Simulation summary

In₄Ga₂P₅As in P3m1, uniaxially strained by +1.5% along [1-100]
functional: r2SCANh
calculated bandgap energy: 0.93 eV

ordered H₃In₀.₅Ga₀.₅NF₃ in Cm, +2% (001) biaxial strain, out-of-plane dimension fixed
functional: DFT (LDA)
average electron effective mass: 0.57 m_e

Mg₂ZrCu in P4/mmm
functional: HSE12s
remark: doubtful: it includes the strain energy of another functional's geometry
ΔE relative to I4/mmm: 62.30 meV/atom

1:2 ordered perovskite Ba₃MgTa₂O₉
functional: HISS
calculated direct band gap: 5.916 eV
m_h* (harmonic average over directions): 1.224 m_e

ordered In₀.₄Al₀.₆As₀.₆Sb₀.₄ in Imm2, (001) in-plane biaxial strain of +1%
functional: DFT-HSE06
cell volume per atom: 27.7 Å³/atom

NiSi in Pmmn
functional: WC
N(E) within ~0.2 eV of E_F: 0.279 states/eV per atom
mean Fermi speed: 5.868 10⁵ m/s

Na2Ni3O4 in Immm
functional: DFT-r2SCAN
remark: doubtful
average electron effective mass: 3.33 m_e

PbSb2O6 in P-31m
functional: MACE-MPA-0 (machine-learned potential)
cell volume per atom: 15.3 Å³/atom
experiment: volume 14.54 Å³/atom (diffraction)

Hf5Fe in C2/m, +1.5% uniaxial strain along [001], other dimensions held
functional: OFR2
N(E) within ~0.2 eV of E_F: 1.048 states/eV per atom

Ba₂AgTl₄Al₃ in P-4m2
functional: r2SCAN+rVV10
cell volume per atom: 27.0 Å³/atom

PdNiGe₂ in P2₁/m, uniaxially strained by -3.6% along [001]
functional: DFT-HSE06
N(E) within ~0.2 eV of E_F: 0.223 states/eV per atom
longitudinal stress in uniaxial tension (+) or compression (−): -3.628 GPa

C₂₂H₁₄N₂ in P2₁/c, P = 6 GPa
functional: HSE06+D3(BJ)
calculated direct band gap: 2.572 eV

Li₃PtPd₈ in R-3m
functional: PET-OMAD-S (machine-learned potential)
formation energy: -0.08 eV/atom

NbZrVS₆ in P3m1
functional: DFT (LDA)
total magnetic moment per atom: 0.11 μB per atom

Cu₂CdSnTe₄ in Pmm2
functional: AM05
remark: doubtful: it includes the strain energy of another functional's geometry
formation energy: -0.16 eV/atom

SiH₈ in I-4m2, P = 1 GPa
functional: vdW-DF-C09
lowest zone-center optical phonon frequency (negative if imaginary): 19.35 cm-1

PbHgSSe in P3m1
functional: DFT-HSE06
calculated direct band gap: 1.331 eV
m_h* (harmonic average over directions): 0.585 m_e

VAu3 in Pm-3m, spins parallel
functional: DFT-PBEsol
a-axis lattice constant: 4.049 Å
crystallographic density D_x: 16.06 g/cc
average nearest-neighbor distance ⟨d_NN⟩: 2.863 Å

Sc₄AsSe₃ in Cmmm, uniaxially strained by +1.5% along [010]
functional: WC
calculated bandgap energy: 0.00 eV

C₁₈H₈N₄O₂ in C2/m, P = 2 GPa
functional: rVV10
lowest zone-center optical phonon frequency (negative if imaginary): 61.46 cm-1

Nb₂MoPt in P4/mmm
functional: OFR2
N(E) within ~0.2 eV of E_F: 0.903 states/eV per atom
mean Fermi speed: 3.925 10⁵ m/s

RbMgAgTe₂ in Cmme
functional: PET-MAD-S 1.6 (machine-learned potential)
formation energy: -0.89 eV/atom

KCN in Cc, at 1 GPa
functional: mTASK
median energy of optical excitations: 14.31 eV

LuPtC2 in P4/nmm
functional: DFT-PBEsol
remark: without LO-TO splitting
maximum zone-center phonon frequency (no LO-TO splitting): 1400 cm-1

CaCdPH in R-3m
functional: MS-B86bl
calculated bandgap energy: 1.27 eV

RhPt5 in Cmmm, on the lattice of RhRu5
functional: DFT-r2SCAN
Debye temperature from elastic wave velocities: 331.4 K

FePdS₂ in P-6m2, at the lattice parameters of VPdS₂
functional: DFT-r2SCAN
N(E) within ~0.2 eV of E_F: 0.582 states/eV per atom
mean Fermi speed: 3.769 10⁵ m/s
spin polarization ratio near the Fermi energy: 24.93 %
Voigt–Reuss–Hill shear modulus: 43.58 GPa
isotropic Young's modulus in the Voigt–Reuss–Hill (VRH) scheme: 112.8 GPa
C11: 124.6 GPa

BaSrIn2Sb2 in P-3m1, on the lattice of BaSrAg2Sb2
functional: SCAN
calculated bandgap energy: 0.00 eV

AgAuGa₂S₈ in P-1
functional: DFT-HSE06
calculated bandgap energy: 0.00 eV

RuBi₂O₆ in C2/m, (100) in-plane biaxial strain of +1.6%
functional: SevenNet-0 (machine-learned potential)
strain energy E_s: 3.767 meV/atom
⟨σ_∥⟩ (tension positive): 2.650 GPa

SnPb₄S₃Se₂ in I4/mmm
functional: DFT-PBEsol
lowest zone-center optical phonon frequency (negative if imaginary): -78.17 cm-1

Ga₃Al₃P₄As₂ in P3m1
functional: DFT-r2SCAN
formation energy: -0.59 eV/atom